First-principles data

- TbPO4 (I41/amd): DFT-PBE highest phonon at Γ with LO-TO splitting 1133 cm⁻¹
- SnSr2S3F2 (Pnma): HSE06+D3 lattice constant a 5.863 Å, lattice constant b 18.757 Å, lattice constant c 5.846 Å [measured: a = 5.936, b = 18.842, c = 5.949 Å (diffraction, on the paper's own axes)]
- ZnSc2S4 (Fd-3m): revPBE lattice constant a 10.626 Å [measured: a = 10.483 Å (spinel)]
- rock-salt CsF (Fm-3m), on the r2SCAN structure: hybrid DFT (HSE06) (remark: on the structure from r²SCAN) electronic permittivity 2.22 [measured: electronic permittivity 2.2]
- perovskite GaNdO3: revPBE+D3 (remark: 4f levels left out) calculated least direct gap 3.81 eV [measured: smallest direct gap 6.29 eV (generalized ellipsometry)]
- cotunnite-type SnCl2: DFT-PBEsol calculated least direct gap 3.19 eV [measured: band gap 3.9 eV (300 K, diffuse reflectance)]
- VAgK2S4 (Fddd): LAK lattice constant a 5.943 Å, lattice constant b 13.054 Å, lattice constant c 22.008 Å [measured: a = 5.807, b = 12.939, c = 22.296 Å (diffraction, on the paper's own axes)]
- L12 Rh3Zr (Pm-3m): revTPSS isotropic shear modulus 130 GPa, isotropic Young's modulus 330 GPa, isotropic Poisson's ratio 0.270, elastic constant C11 360 GPa, elastic constant C12 179 GPa, elastic constant C13 179 GPa
- orthorhombic FeLaO3, using the r2SCAN+U-optimized structure: CAM-B3LYP calculated least direct gap 6.73 eV
- Cr2GeC MAX phase (P63/mmc): rev-vdW-DF2 lattice constant a 2.935 Å, lattice constant c 11.915 Å [measured: a = 2.95 Å (powder, X-ray diffraction)]
- Nd3Ni13B2 (P6/mmm): r2SCAN+D4 longitudinal speed of sound 5.53 km/s, transverse speed of sound 2.97 km/s, Debye temperature 421 K [measured: Debye temperature 285.9 K (calorimetric)]
- CsCl-type RhGd: revPBE+D3 net magnetic moment 3.51 μB per atom [measured: RhGd (phase not stated): saturation moment per atom 3.3 μB (4.2 K)]
- ZnBi2B2O7 (Pba2): AM05 volume 12.2 Å³ per atom [measured: volume 12.13 Å³/atom (293 K, diffraction)]
- Hg3Tl2Te4 (C2/c): hybrid DFT (HSE06) volume 34.9 Å³ per atom [measured: volume 31.42 Å³/atom (293 K, diffraction)]
- hexagonal close-packed Zn: revTPSS isotropic shear modulus 41.7 GPa, isotropic Young's modulus 109 GPa, isotropic Poisson's ratio 0.307, elastic constant C11 185 GPa, elastic constant C12 62.7 GPa, elastic constant C13 79.3 GPa [measured: shear modulus 41.9 GPa (hcp, polycrystal, 293 K), Young's modulus 94 GPa (polycrystal, isotropic), Poisson's ratio 0.25 (rolled), C11 163 GPa (hexagonal, single crystal), C12 34.2 GPa (hcp), C13 50.1 GPa (single crystal, 298 K, adiabatic)]
- tetragonal Mn2Sb (P4/nmm): PBE+D3 lattice constant a 3.864 Å, lattice constant c 6.315 Å [measured: a = 4.078, c = 6.557 Å (Cu2Sb type)]
- spinel Cr2FeS4: vdW-DF3-opt2 formation energy -0.68 eV per atom [measured: formation enthalpy -488 kJ/mol (at 298 K, by galvanic cell measurements)]
- tetragonal VEuO4 (I41/amd): vdW-DF-cx lattice constant a 7.254 Å, lattice constant c 6.361 Å [measured: a = 7.241, c = 6.368 Å (zircon, 300 K, powder XRD)]
- SnCsI3 (Pnma): DFT-PBE (remark: it relaxed far from the starting structure) volume 48.6 Å³ per atom [measured: volume 43.59 Å³/atom (300 K, diffraction)]
- rock-salt EuSe (Fm-3m): DFT-PBE net magnetic moment 3.50 μB per atom [measured: saturation moment per atom 3.35 μB (powder, saturation magnetization extrapolated to 0 K)]
- MnBi2Te4 (R-3m): r2SCAN0 formation energy -0.42 eV per atom
- rutile SnO2: DFT-PBEsol isotropic shear modulus 88.4 GPa, isotropic Young's modulus 230 GPa, isotropic Poisson's ratio 0.300, elastic constant C11 230 GPa, elastic constant C12 161 GPa, elastic constant C13 143 GPa [measured: shear modulus 101.67 GPa (rutile, 298 K, Hill average from single-crystal constants, ultrasonic pulse), Young's modulus 263 GPa (298 K), Poisson's ratio 0.29 (single crystal, Voigt-Reuss-Hill average of ultrasonic elastic constants), C11 261.7 GPa (single crystal), C12 177 GPa (single crystal, ultrasonic pulse superposition), C13 155.5 GPa (single crystal)]
- NaBrO3 (P213): DFT (LDA) volume 13.7 Å³ per atom [measured: volume 15.09 Å³/atom (diffraction)]
- CsH2PO4 (P21/m): DFT-PBEsol formation energy -1.92 eV per atom [measured: formation enthalpy -374 kcal/mol (298 K)]
- PtSe2 (P-3m1): rVV10 (remark: the same as without the splitting, since it is a metal in rVV10) highest phonon at Γ with LO-TO splitting 205 cm⁻¹
- InYBa2Te5 (Cmc21), r2SCAN+rVV10 optimized structure: evGW0 calculated band gap 1.90 eV [measured: band gap 1.36 eV (powder, diffuse reflectance)]
- pyrochlore Ta2Sn2O7: PBE+D3 calculated band gap 1.50 eV
- Mn3Si (Fm-3m): BEEF-vdW, with its ensemble's spread formation energy -0.34 eV per atom [measured: formation enthalpy -137 kJ/mol (298 K)]
- scheelite-type MoPbO4: optB86b-vdW formation energy -1.96 eV per atom [measured: formation enthalpy -1051.9 kJ/mol (wulfenite, 298.15 K)]
- marcasite-type OsP2 (Pnnm): optB86b-vdW volume 14.8 Å³ per atom [measured: volume 14.45 Å³/atom (120 K, diffraction)]
- A15 Mo3Si (Pm-3n): vdW-DF3-opt2 formation energy -0.31 eV per atom [measured: formation enthalpy -125.2 kJ/mol (single crystal, 298 K)]
- BiPbO2Cl (Cmcm): rVV10 lattice constant a 5.714 Å, lattice constant b 12.501 Å, lattice constant c 5.669 Å [measured: a = 5.627, b = 12.425, c = 5.575 Å (diffraction, on the paper's own axes)]